Task: estimate the r²SCAN result for Ru2PtGa4 (space group I4/mmm).
Answer: bulk modulus 197 GPa

Q: What does r²SCAN give for Cs4Rb10Si4Te3F24 (space group R-3m)?
A: The bulk modulus is 16 GPa.

Task: estimate the r²SCAN result for orthorhombic Ba4Sc6O13 (space group Iba2).
Answer: bulk modulus 109 GPa

Q: What does r²SCAN give for orthorhombic Ba2NbVC2N2 (space group Pmma)?
A: The bulk modulus is 108 GPa.

Q: What does r2SCAN+rVV10 give for Pb2PdMoO6 (space group P21/m)?
A: The bulk modulus is 39 GPa.

Q: What does r²SCAN give for Hf6Pd16Al7 (space group Fm-3m)?
A: The bulk modulus is 170 GPa.

Q: What does r2SCAN+rVV10 give for antimonselite (Sb2Se3)?
A: The bulk modulus is 26 GPa.
When it is measured, the bulk modulus is 30 GPa (powder, pressure-volume equation of state).

Q: What does r²SCAN give for β-CuSCN (space group P63mc)?
A: The bulk modulus is 53 GPa.

Task: estimate the r2SCAN+D4 result for orthorhombic Au2Hg (space group Cmcm).
Answer: bulk modulus 87 GPa

Task: estimate the r²SCAN result for rhombohedral LiScTi2O6 (space group R3).
Answer: bulk modulus 151 GPa

Q: What does r²SCAN give for tetragonal LaCuSi (space group I41md)?
A: The bulk modulus is 86 GPa.

Task: estimate the r²SCAN result for tetragonal V3Re4Al (space group I4/mmm).
Answer: bulk modulus 285 GPa

Task: estimate the r²SCAN result for cubic Ti8C3N4 (space group P4332).
Answer: bulk modulus 245 GPa

Task: estimate the r²SCAN result for monoclinic Cu2Ta4O11 (space group C2/c).
Answer: bulk modulus 195 GPa

Task: estimate the r²SCAN result for cubic CaSnF6 (space group Fm-3m).
Answer: bulk modulus 62 GPa

Task: estimate the r²SCAN result for orthorhombic CaNdAlO4 (space group Cmmm).
Answer: bulk modulus 173 GPa

Task: estimate the r2SCAN+rVV10 result for monoclinic CsThPa2O3N3 (space group C2/m).
Answer: bulk modulus 86 GPa

Q: What does r²SCAN give for monoclinic Ca2GaTaO6 (space group P21/c)?
A: The bulk modulus is 185 GPa.

Q: What does r2SCAN+U give for alpha-VO(SO4) (space group P4/n)?
A: The bulk modulus is 51 GPa.

Task: estimate the r2SCAN+rVV10 result for orthorhombic BaLuYSn2Se (space group Amm2).
Answer: bulk modulus 61 GPa

Q: What does r²SCAN give for Ir?
A: The bulk modulus is 379 GPa.
Experiment gives it a bulk modulus of 355 GPa (fcc).

Q: What does r²SCAN give for Sr5La3Ru4Ta4O24 (space group P1)?
A: The bulk modulus is 182 GPa.

Q: What does r²SCAN give for monoclinic Lu2BeSiO6 (space group P21/c)?
A: The bulk modulus is 209 GPa.

Q: What does r2SCAN+U+rVV10 give for tetragonal GeWO5 (space group P4/n)?
A: The bulk modulus is 70 GPa.

Task: estimate the r2SCAN+rVV10 result for triclinic TlIn4Al5F30 (space group P-1).
Answer: bulk modulus 40 GPa

Q: What does GGA-PBEsol give for alpha-WB?
A: The bulk modulus is 362 GPa.
In experiments on it, the bulk modulus is 381 GPa (powder, radial X-ray diffraction in a diamond anvil cell to 36 GPa).

Q: What does r²SCAN give for tetragonal V4Fe2Pt3 (space group I4/mmm)?
A: The bulk modulus is 233 GPa.

Q: What does r2SCAN+rVV10 give for BaLa5Te6 (space group P4/nmm)?
A: The bulk modulus is 54 GPa.

Task: estimate the r2SCAN+rVV10 result for tetragonal Sr4MgSiTe2Se (space group P4/nmm).
Answer: bulk modulus 39 GPa

Q: What does r²SCAN give for cubic Mg4CoIr6P6 (space group Im-3m)?
A: The bulk modulus is 147 GPa.

Task: estimate the r²SCAN result for Hf2GaAl (space group C2/m).
Answer: bulk modulus 126 GPa

Task: estimate the r²SCAN result for Ba2CdHfO5 (space group Pnma).
Answer: bulk modulus 107 GPa